First-principles data

Q: What does PET-OMAD-S (machine-learned potential) give for trigonal intermetallic PtCuAl3 (space group P3m1) (remark: without LO-TO splitting)?
A: The highest-frequency Γ mode without LO–TO splitting is 362 1/cm.

Q: What does GFN1-xTB (tight binding) give for rhombohedral ordered Ga0.75Al0.25P (space group R3m) (+1.2% biaxial strain in the (0001) plane)?
A: The E_strain is 2.929 meV/atom and the half-trace of the in-plane stress tensor (compression negative) is 1.726 GPa.

Q: What does PET-OMat-S (machine-learned potential) give for SrZrO3 (space group P4mm)?
A: The volume per atom is 15 Å³ per atom.
In the lab, SrZrO3 (Pnma) shows a volume of 13.79 Å³/atom (diffraction).

Q: What does DFT (PBEsol) give for rhombohedral lead scandium zirconium oxide PbSc2ZrO6 (space group R32) (at 16 GPa)?
A: The volume per atom is 12 Å³ per atom.

Task: estimate the PET-OMat-S (machine-learned potential) result for ScGa2AlN4 (space group P3m1) (+3.6% biaxial strain in the (0001) plane, other dimensions held).
Answer: E_strain 35.39 meV/atom and half-trace of the in-plane stress tensor (compression negative) 11.94 GPa

Task: estimate the PET-OMat-S (machine-learned potential) result for orthorhombic HFeSe2 (space group Pnnm) (+1% biaxial strain in the (001) plane).
Answer: volume per atom 14 Å³ per atom

Task: estimate the GFN1-xTB (tight binding) result for trigonal Si7C (space group P3m1) (-0.8% uniaxial strain along [11-20]) (remark: doubtful: this method may have relaxed the cell to another structure than the given one).
Answer: calculated E_gap 0.0 eV

Task: estimate the DFT (PBEsol) result for trigonal cobalt nickel silicide CoNi2Si6 (space group P-3m1) (-1.2% uniaxial strain along [0001]).
Answer: volume per atom 13 Å³ per atom

Task: estimate the PET-OMat-S (machine-learned potential) result for tetragonal SrCoAsO2 (space group P4/mmm).
Answer: volume per atom 16 Å³ per atom

Task: estimate the PET-MAD-S 1.6 (machine-learned potential) result for hcp Al (space group P63/mmc).
Answer: frequency of the lowest Γ-point optical mode (negative values denote imaginary frequencies) 159.2 1/cm

Task: estimate the DFT (PBEsol) result for trigonal scandium yttrium nitride ScYN2 (space group P3m1).
Answer: hole eff. mass (directional harmonic avg.) 0.433 m0

Q: What does r2SCAN meta-GGA give for In3Ga2Sb5 (space group Cm) (+1.2% uniaxial strain along [100])?
A: The volume per atom is 33 Å³ per atom.

Q: What does PW91 give for monoclinic lanthanum yttrium oxide LaYO3 (space group P21/m)?
A: The calculated E_gap is 4.0 eV.

Task: estimate the rSCAN result for tetragonal strontium aluminum niobium oxide Sr3AlNbO7 (space group I4mm).
Answer: electron effective mass m* 0.42 m0

Q: What does DFT (PBE) give for tetragonal lanthanum yttrium aluminum oxide LaYAl2O6 (space group P4/mmm)?
A: The electron effective mass m* is 0.52 m0.

Task: estimate the revTPSS result for tetragonal InBN2 (space group P-4m2) (+1.5% uniaxial strain along [110]).
Answer: frequency of the lowest Γ-point optical mode (negative values denote imaginary frequencies) 229.9 1/cm

Q: What does DFT (PBEsol) give for monoclinic MgGeO3 (space group C2/m) (-3% biaxial strain in the (001) plane) (remark: doubtful)?
A: The hole eff. mass (directional harmonic avg.) is 3.711 m0.

Task: estimate the DFT (PBE) result for monoclinic intermetallic La2PtAuAl6 (space group Cm) (at 2 GPa) (remark: doubtful).
Answer: electronic density of states near the Fermi level (within about 0.2 eV) 0.372 states/eV per atom

Task: estimate the DFT (PBE) result for β-Si3N4 (started as P63).
Answer: frequency of the lowest Γ-point optical mode (negative values denote imaginary frequencies) 176.4 1/cm and average ε∞ 4.272
Measurements on it find an electronic permittivity of 4.

Task: estimate the DFT (PBE) result for rhombohedral Al2CS (space group R3m).
Answer: volume per atom 16 Å³ per atom

Task: estimate the PBE+D3(BJ) result for Bi2Sr2CaCu2O8 (Bi2212) (space group I4/mmm).
Answer: E_form -1.7 eV per atom

Task: estimate the r2SCAN meta-GGA result for monoclinic intermetallic Pt4Pd (space group C2/m).
Answer: electronic density of states near the Fermi level (within about 0.2 eV) 1.720 states/eV per atom

Q: What does DFT (PBE) give for tetragonal beryllium zinc sulfide BeZnS2 (space group I-42d)?
A: The volume per atom is 17 Å³ per atom.

Q: What does r2SCAN meta-GGA give for orthorhombic potassium sodium nickel fluoride KNaNiF4 (space group Fmm2) (-1% biaxial strain in the (001) plane)?
A: The volume per atom is 14 Å³ per atom.